[PBEsol] ullmannite-type IrSbSe: median photon energy of the optical transitions = 3.350 eV
[r²SCAN+SOC] In₅NP₂Sb₂ (11-20) surface (R3m), thickness t = 8.4 Å: EA = 4.38 eV
[r²SCAN] YAu8Al2 (C2/m), (110) surface, 4.0 Å film: surface energy = 0.93 J m-2
[SevenNet-l3i5 (machine-learned potential)] LaHfSbO6 (P312), (11-20) surface, 10.8 Å film: surface energy = 1.13 J m-2
[r²SCAN] Zr6GaBi2 (P-62m), (10-10) surface, 6.6 Å film: density of states within about 0.2 eV of the Fermi energy = 1.113 states/eV per atom
[TASK] Sc4C3 (I-43d): median photon energy of the optical transitions = 3.548 eV
[PBEsol] ordered K₂Mg₀.₅Cd₀.₅Sn (11-20) surface (P-6m2), thickness t = 5.2 Å: ionization energy = 2.51 eV
[SG4] BiGa₅Sr₅ (P-6m2), In on the Bi site, 1 of 4 replaced: density of states within about 0.4 eV of the Fermi energy = 0.345 states/eV per atom
[MACE-MPA-0+D3(BJ) (machine-learned potential)] In₂SrBa₂AsP₃ (Cm): E_form = -0.81 eV per atom
[vdW-DF3-opt2] CuIrSc₂ (Fm-3m), neutral Sc vacancy, 32-atom simulation cell, with respect to the elemental phases (remark: doubtful: it includes the strain energy of another functional's geometry): formation enthalpy = 3.08 eV
[HISS] Tl₃Cs₂Cl₅ (1 0 0) surface (C2/m), thickness t = 13.3 Å: computed direct band gap = 4.341 eV
[LDA] Y4BiTe3 (I4/mmm), (100) surface, 15.3 Å film (remark: doubtful: it includes the strain energy of another functional's geometry): surface energy = 0.62 J m-2
[r²SCAN+SOC] Zn₉Hf₂Sc (1 0 0) surface (C2/m), thickness t = 8.4 Å: density of states within about 0.2 eV of the Fermi energy = 0.573 states/eV per atom
[HSE06] CuAl7 (P4/mmm), neutral Al vacancy (site 1 of 4), 32-atom cell, Al-rich (remark: doubtful: it includes the strain energy of another functional's geometry): formation enthalpy = 0.73 eV
[optB88-vdW] Al₂NiIr₂Ru₃ (1 1 0) surface (P4/mmm), thickness t = 5.8 Å: density of states within about 0.2 eV of the Fermi energy = 1.124 states/eV per atom
[PBEsol] ordered CoGa₀.₇₅Al₀.₂₅ (1 1 0) surface (P4/mmm), thickness t = 4.0 Å: magnetic moment per atom = 0.35 μ_B/atom
[HSE06] NiPt₂CoFe₆ (1 1 0) surface (P4mm), thickness t = 5.8 Å (remark: doubtful): spin polarisation in the vicinity of the Fermi level = -1.78 %
[optB88-vdW] Heusler AlCo₂Nb, Ge on the Al site, 1 of 8 replaced (remark: doubtful: the average over energy may be far from the value at the Fermi level itself, and can even change the other way): spin polarisation in the vicinity of the Fermi level = -5.43 %
[HSE06] ordered GeS₀.₄Se₀.₄Te₀.₂ (R3m): computed direct band gap = 0.881 eV
[HSE06] Pb₆S₅Te (C2/m), neutral S vacancy (site 2 of 3), supercell size: 36 atoms: computed largest E_g near the Fermi energy = 0.615 eV, computed energy of the lowest unoccupied state relative to the highest occupied state = 0.615 eV
[r²SCAN] RhLi₂K₂O₄ (C2/m): maximum local spin moment = 0.566 Bohr magnetons
[MACE-MPA-0 (machine-learned potential)] ZrNbNO3 (P21), (100) surface, 10.0 Å film: surface energy = 1.19 J m-2
[r²SCAN] OsSr₃O₆ (P-1), neutral Sr vacancy (5-fold site), 30-atom simulation cell, with respect to the elemental phases (remark: doubtful: the cell, or its vacuum, may be too small for this result): formation enthalpy = 4.96 eV
[v2-sregTM] AgBa₃Sb₂O₉ (P-3m1), neutral antisite Ag on the Sb sublattice, supercell size: 45 atoms (remark: doubtful: a missing or small moment may come from starting with too little spin, or none): density of states within about 0.4 eV of the Fermi energy = 0.219 states/eV per atom
[PET-OMAD-S (machine-learned potential)] Hf₄C₂AsSe (11-20) surface (P-6m2), thickness t = 8.5 Å: surface energy = 2.27 J m-2
[PBEsol] NiRh₃B₂ (C2/m), neutral B vacancy (6-fold site), supercell size: 36 atoms: density of states within about 0.4 eV of the Fermi energy = 0.724 states/eV per atom
[LDA] In₂Ba₃P₄ (C2/m) (remark: doubtful: it includes the strain energy of another functional's geometry): E_form = -0.83 eV per atom
[PBEsol] CaSb₃ (C2/m): density of states within about 0.4 eV of the Fermi energy = 0.298 states/eV per atom
[SG4] LiH3O2 (C2/m): average electron effective mass = 0.56 m₀
[rVV10] ordered HfSSe₀.₂₅Te₀.₇₅ (P3m1), Y on the Hf site (next to 3 S and 3 Se), 1 of 12 replaced: density of states within about 0.4 eV of the Fermi energy = 0.246 states/eV per atom
[r²SCAN+SOC] Ta₄N₅ (I4/m), Ca on the Ta site, x_Ca = 25%: density of states within about 0.4 eV of the Fermi energy = 0.222 states/eV per atom
[RS-DDH] Ag2HgI4 (I-4), neutral Hg-on-Ag antisite (site 1 of 2), 35-atom cell: computed largest E_g near the Fermi energy = 1.072 eV, computed energy of the lowest unoccupied state relative to the highest occupied state = 0.841 eV, net magnetic moment of the simulation cell (spin only) = 1 Bohr magnetons, maximum local spin moment = 0.278 Bohr magnetons [experimental value: Ag2HgI4 (I-4): band gap 2.45 eV (nanostructure, diffuse reflectance)]